Calculated properties

1. α-zinc metaphosphate (C2/c, No. 15): HSE06 volume 11.6 Å³/atom [observed: volume = 11.31 Å³/atom (diffraction)]
2. Mo2NbHg2KTe3Se3 (Cm, No. 8): r²SCAN+rVV10 volume 25.1 Å³/atom
3. Zr2MoC3 (P63/mmc): r2SCAN volume 11.9 Å³/atom
4. W2Nb (I4/mmm, No. 139): r2SCAN volume 16.5 Å³/atom
5. Ta2TiN3 (P6_3/mmc, No. 194): r2SCAN volume 10.3 Å³/atom
6. CuCd3AlTe5 (P1): r²SCAN+rVV10 volume 31.3 Å³/atom
7. pyrite-type magnesium ditelluride (Pa-3, No. 205): HSEsol volume 28.5 Å³/atom [observed: volume = 28.89 Å³/atom (diffraction)]
8. spinel CdAl2S4 (Fd-3m): r2SCAN volume 19.5 Å³/atom [observed: CdAl2S4 (I-4): volume = 22.82 Å³/atom (diffraction)]